{"formula": "KAgC2N2", "sg": "R-3m", "xc": "DD-r²SCANH", "calculated smallest valence-to-conduction band gap at the same k-point [eV]": 7.381}
{"formula": "PbHfN₂", "sg": "P4/nmm, tetragonal", "case": "in the BaHfN₂ lattice", "xc": "vdW-DF-cx", "calculated smallest valence-to-conduction band gap at the same k-point [eV]": 0.690}
{"formula": "CS₂", "sg": "Cmce, orthorhombic", "case": "at a pressure of 3 GPa", "xc": "HSE06+D3(BJ)", "calculated smallest valence-to-conduction band gap at the same k-point [eV]": 3.195, "mh* (harmonic average over directions) [m0]": 0.773}
{"formula": "wurtzite MgTe", "case": "[11-20] axis strained uniaxially by -4.5%", "xc": "r²SCAN0", "calculated smallest valence-to-conduction band gap at the same k-point [eV]": 4.232, "strain energy per atom [meV/atom]": 8.802, "uniaxial stress (tension positive) [GPa]": -1.948, "experimental value": "unstrained MgTe (β, wurtzite, P63mc): band gap = 3.49 eV (direct)"}
{"formula": "MgGeO3", "sg": "R3", "xc": "HSE06", "calculated smallest valence-to-conduction band gap at the same k-point [eV]": 4.745, "experimental value": "MgGeO3 (Pbca): optical gap = 5.68 eV (polycrystal, 295 K, diffuse reflectance)"}
{"formula": "Zn2Sb2O7", "sg": "C2/m", "xc": "HSE06", "calculated smallest valence-to-conduction band gap at the same k-point [eV]": 3.614, "mh* (harmonic average over directions) [m0]": 2.740}
{"formula": "C₃H₉BrSn", "sg": "P2₁/m, monoclinic", "xc": "r²SCAN+D3(BJ)", "calculated smallest valence-to-conduction band gap at the same k-point [eV]": 4.916}
{"formula": "Pb₄GeS₂Se₃", "sg": "R-3m, rhombohedral", "xc": "HSE06", "calculated smallest valence-to-conduction band gap at the same k-point [eV]": 0.682}
{"formula": "ICl₃", "sg": "P-1, triclinic", "case": "at a pressure of 0.5 GPa", "xc": "mTASK", "calculated smallest valence-to-conduction band gap at the same k-point [eV]": 2.817}
{"formula": "Ba₂ScAgO₄", "sg": "P4/mmm, tetragonal", "xc": "PBEsol", "calculated smallest valence-to-conduction band gap at the same k-point [eV]": 2.136}
{"formula": "Bi₂O₂Te", "sg": "I4/mmm, tetragonal", "case": "[110] axis strained uniaxially by +1%", "xc": "MN12-SX", "calculated smallest valence-to-conduction band gap at the same k-point [eV]": 1.655}
{"formula": "oxammite (C₂H₁₀N₂O₅)", "case": "(100)-plane biaxial strain: +1.6%", "xc": "rVV10", "calculated smallest valence-to-conduction band gap at the same k-point [eV]": 3.328}